tetragonal LaBeSbO in P4/nmm, #129 was studied in MACE-MPA-0 (machine-learned potential) (remark: doubtful: the cell is unstable against strain in DFT), where its elastic stiffness coefficient c44 equals 12.37 GPa, its ν_H equals 0.362, its longitudinal sound velocity v_l (polycrystalline) equals 4.234 km/s, its polycrystalline shear wave velocity equals 1.967 km/s and its Θ_D (elastic) equals 243.8 K.
tetragonal Ba₂ZrSnO₆ in P4/mmm, #123 (at the lattice parameters of Pb₂ZrSnO₆) was studied in DFT-r2SCAN (remark: doubtful), where its m_h* (harmonic average over directions) equals 1.413 m0.
stannite-type copper zinc tin selenide (+1.5% isotropic strain within the (100) plane) was studied in DFT-PBEsol, where its lattice constant c equals 11.49 angstrom, its mass density equals 5.673 g/cc, its average nearest-neighbor distance ⟨d_NN⟩ equals 2.428 angstrom, its shortest Sn nearest-neighbour distance equals 2.599 angstrom, its largest Sn–ligand distance in the first coordination shell equals 2.599 angstrom and its strain along the (100) plane normal equals -1.954 %. Measurements on unstrained Cu2ZnSnSe4 (stannite, I-42m) find a density of 5.67 g/cm³ (298 K). Measurements on unstrained Cu2ZnSnSe4 (I-42m) find a = 5.696, c = 11.385 Å.
Within DFT-PBEsol, HfZr2TiO8 in C222 (+1% biaxial strain in the (001) plane) (remark: doubtful) is found to have a m_h* (harmonic average over directions) of 2.905 m0.